When CrNiAs in P-62m is calculated with PBE, the magnetic moment is 0.9 μB/atom. When it is measured, the net moment is 0.37 μB/atom (at 4.2 K, from magnetisation, by an Arrott plot, on a polycrystal).
When an ultrathin sheet of zirconium disulphide (+4.8% uniaxial strain in its plane, at right angles to a shortest lattice vector) is calculated with r2SCAN, the calculated band gap is 1.6 eV.
When Ni in Fm-3m is calculated with PBE, the density of states within about 0.2 eV of the Fermi level is 1.667 states/eV per atom, the mean Fermi velocity is 2.849 10⁵ m/s, the spin polarisation near the Fermi level is -79.02 %, the shear modulus (Hill average) is 93.18 GPa, the Young's modulus (Hill average) is 240.8 GPa and the elastic constant C11 is 269.8 GPa. In the lab, it shows a shear modulus of 75 GPa (fcc), a Young's modulus of 207 GPa (fcc, average) and a C11 of 261 GPa.
We ran PBEsol on NaLi2Sc3N3Cl3 in Cm (remark: doubtful) and found that its hole mass (harmonic mean over directions) is 4.686 m_e.
We ran revPBE on WCrN₂ in Pmm2 (-2% uniaxial strain along [010]) and found that its density of states within about 0.2 eV of the Fermi level is 0.610 states/eV per atom and its mean Fermi velocity is 3.389 10⁵ m/s.
We ran PBE on Zn₂MgS₃ in Imm2 and found that its calculated band gap is 2.6 eV.
We ran PBE on TaGe₂Sb in R3m and found that its density of states within about 0.2 eV of the Fermi level is 0.635 states/eV per atom and its mean Fermi velocity is 3.588 10⁵ m/s.
We ran PBEsol on β-AgLi in Pm-3m (+1% uniaxial strain along [110]) and found that its volume is 15 Å³/atom. In the lab, unstrained AgLi (Pm-3m) shows a volume of 15.90 Å³/atom (diffraction).
When IrSn2 in Fm-3m (at 1 GPa) is calculated with SCAN, the density of states within about 0.2 eV of the Fermi level is 0.374 states/eV per atom and the mean Fermi velocity is 8.428 10⁵ m/s.
When Ga₈Ni₄Y in I4/mmm is calculated with PBE, the volume is 15 Å³/atom.
When Sn₈AuCo in C222 is calculated with r2SCAN, the density of states within about 0.2 eV of the Fermi level is 0.363 states/eV per atom.
We ran PET-OMat-S (machine-learned potential) on rhombohedral germanium(II) telluride and found that its volume is 28 Å³/atom. In experiments on GeTe (Fm-3m), the volume is 27.16 Å³/atom (diffraction).
When Ru₂YSi₂ in I4/mmm (at 12 GPa) is calculated with PBEsol, the change in volume is -6.135 %.
We ran PBE on Ni₃RuGeSi₃ in Pm and found that its formation energy is -0.5 eV/atom.
We ran PET-OMat-S (machine-learned potential) on ZrSiC2 in P3m1 (-1.6% biaxial strain in the (0001) plane) and found that its volume is 13 Å³/atom.
We ran PBE on TiLaSbO₆ in P312 and found that its lowest optical phonon at the zone centre (negative if imaginary) is 99.87 cm⁻¹, its mean electronic relative permittivity is 4.618, its long-wavelength refractive index (mean over directions) is 2.149 and its birefringence (extraordinary less ordinary index) is -0.199.
When an ultrathin sheet of hafnium tritelluride is calculated with WC (remark: doubtful: the k-mesh, or the interpolation on it, may be too coarse), the work function is 5.2 eV.
We ran PBEsol on MnCd2Zn5O8 in P3m1 and found that its calculated band gap is 0.0 eV.
We ran LDA on CuNiRh₂ in Cm (-0.75% uniaxial strain along [100]) and found that its lattice constant a is 9.326 Å, its lattice constant b is 2.633 Å, its lattice constant c is 4.374 Å, its density is 11.34 g/cm³, its mean distance to the nearest neighbour is 2.516 Å and its shortest distance from Cu to its first shell of neighbours is 2.506 Å.
When Cu3TeS3Cl in R3m (+1.6% biaxial strain in the (0001) plane) is calculated with PBE, the strain normal to the (0001) plane is -1.084 %.
When AlGa₂P₃ in P3m1 is calculated with GW (G0W0 from PBE), the calculated band gap is 2.2 eV.
We ran MS2 on plumbous oxide in Pmn2₁ (on the lattice of SnO) and found that its electron effective mass is 0.26 m_e.
We ran PBE on Co₄MoTi in F-43m and found that its volume is 12 Å³/atom.
When GaY₃N₄ in R-3m (on the lattice of Y3ScN4) is calculated with SCAN, the calculated smallest direct gap is 1.729 eV.
We ran PBE on PtCuAl4 in P4/mmm (remark: doubtful: it includes the strain energy of another functional's geometry) and found that its formation energy is -0.3 eV/atom.
We ran PBEsol on AuGaSn in I4mm and found that its volume is 20 Å³/atom.
We ran r2SCAN on ordered Sb₂Se₀.₇₅Te₀.₂₅ in P3m1 (-3.6% biaxial strain in the (0001) plane) and found that its lattice constant a is 4.011 Å, its lattice constant c is 25.28 Å, its density is 6.311 g/cm³, its mean distance to the nearest neighbour is 2.864 Å, its shortest distance from Te to its first shell of neighbours is 2.983 Å and its longest distance from Te to its first shell of neighbours is 3.858 Å.
When AlB₃N₂As₂ in Pmm2 (on the lattice of AlB3N2P2) is calculated with PBEsol, the calculated band gap is 0.2 eV.
When ordered Sc₀.₅In₀.₅N in P3m1 is calculated with PBE, the volume is 15 Å³/atom.
We ran PBE+D3 on Ag5As in R32 (+0.8% biaxial strain in the (0001) plane) and found that its density of states at the Fermi level is 0.212 states/eV per atom.
When zirconium(IV) silicate in Imm2 (+3.6% shear strain between [100] and [001]) is calculated with PBE, the energy relative to the unstrained cell is 1.669 meV/atom and the shear stress is 0.635 GPa.
We ran LDA on an ultrathin sheet of CrPSe₄ (+3% biaxial strain in its plane) and found that its magnetic moment is 0.5 μB/atom.